Computed values

Task: estimate the PET-OMAD-S (machine-learned potential) result for WAlN2 (P3m1, No. 156).
Answer: volume 11.1 Å³ per atom

Task: estimate the SevenNet-0 (machine-learned potential) result for AlGa5P4As2 (Cm, No. 8).
Answer: volume 21.7 Å³ per atom

Task: estimate the PBEsol result for Y3Au5 (P-62m).
Answer: volume 21.4 Å³ per atom

Task: estimate the PBEsol result for calcium zinc oxysulfide (P63mc, No. 186).
Answer: volume 16.9 Å³ per atom

When WP (Pnma) is measured, the volume is 14.39 Å³/atom (diffraction).
Task: estimate the r2SCAN result for orthorhombic tungsten phosphide.
Answer: volume 14.5 Å³ per atom

Task: estimate the PBEsol result for GaIn4As2Sb3 (Cm).
Answer: volume 30.9 Å³ per atom

Task: estimate the PBEsol result for ordered Sr0.5Ca0.5Te2 (P4/nbm, No. 125).
Answer: volume 31.7 Å³ per atom

Task: estimate the mBEEF result for RaPtBr6 (R-3m).
Answer: volume 34.3 Å³ per atom

Q: What does PET-OMat-S (machine-learned potential) give for NiCuF6 (R-3, No. 148)?
A: The volume is 11.7 Å³ per atom.

Task: estimate the PET-OMAD-S (machine-learned potential) result for Pd7Cu2 (C2/m, No. 12).
Answer: volume 13.9 Å³ per atom

Task: estimate the PBEsol result for Tl4InBr5 (I4/m).
Answer: volume 35.1 Å³ per atom

Q: What does SevenNet-l3i5 (machine-learned potential) give for ZrMo6P4 (P-6m2)?
A: The volume is 15.1 Å³ per atom.

Task: estimate the PBEsol result for CaPbHgO2Cl2 (Cm).
Answer: volume 20.3 Å³ per atom

Q: What does PET-OMat-S (machine-learned potential) give for Cu4MoSO10 (Cm, No. 8)?
A: The volume is 13.3 Å³ per atom.

Task: estimate the PBEsol result for TiTaPt2Al4 (Pmm2, No. 25).
Answer: volume 15.5 Å³ per atom

Task: estimate the MACE-MPA-0 (machine-learned potential) result for MgYZn2In (F222, No. 22).
Answer: volume 21.3 Å³ per atom

Q: What does PBEsol give for LiCa2NSe (C2/m, No. 12) (remark: doubtful: it relaxed to a cell whose proportions differ from the given one's by over 8%)?
A: The volume is 18.1 Å³ per atom.

Q: What does r2SCAN give for Mn2Co4ZnIn (P4/mmm, No. 123) (remark: doubtful)?
A: The volume is 12.6 Å³ per atom.

Task: estimate the r2SCAN result for LaRhPdP2 (P4/nmm, No. 129).
Answer: volume 17.5 Å³ per atom

Task: estimate the CHGNet 0.3.0+D3(BJ) (machine-learned potential) result for LiZnCl3 (Cmc21).
Answer: volume 21.8 Å³ per atom

Task: estimate the r2SCAN result for BeHg3S4 (Amm2).
Answer: volume 22.8 Å³ per atom

Q: What does PET-OMat-S (machine-learned potential) give for Co2Ni2Cu (P-3m1, No. 164)?
A: The volume is 11.0 Å³ per atom.

As measured, TiRuSi (Ima2) has a volume of 14.16 Å³/atom (diffraction).
Task: estimate the PBEsol result for TiRuSi (Pnma, No. 62).
Answer: volume 14.2 Å³ per atom

Task: estimate the rVV10 result for WMo2S3Te3 (Cm, No. 8).
Answer: volume 22.2 Å³ per atom

Q: What does r2SCAN give for PbSnSSe (C2/m, No. 12) (remark: doubtful: the cell's symmetry or starting geometry may have kept it from a lower structure)?
A: The volume is 27.0 Å³ per atom.

Task: estimate the PET-MAD-S 1.6+D3(BJ) (machine-learned potential) result for CsKPH (P3m1, No. 156) (remark: doubtful: it relaxed to a cell whose proportions differ from the given one's by over 8%).
Answer: volume 29.5 Å³ per atom

Task: estimate the SevenNet-l3i5 (machine-learned potential) result for Ba2Pt (R-3m).
Answer: volume 49.9 Å³ per atom

Task: estimate the r2SCAN result for LiYS2 (I41/amd, No. 141).
Answer: volume 20.6 Å³ per atom

Task: estimate the rev-vdW-DF2 result for Sr6TeSe2I6 (C2/m).
Answer: volume 39.5 Å³ per atom

Q: What does HSE06 give for MgAl2Se2Te2 (C2, No. 5)?
A: The volume is 29.1 Å³ per atom.

Task: estimate the AM05 result for TiFeAl2 (F-43m, No. 216).
Answer: volume 13.2 Å³ per atom

Task: estimate the PET-OMat-S (machine-learned potential) result for Cu5Pd3Sn3 (Cm, No. 8).
Answer: volume 15.5 Å³ per atom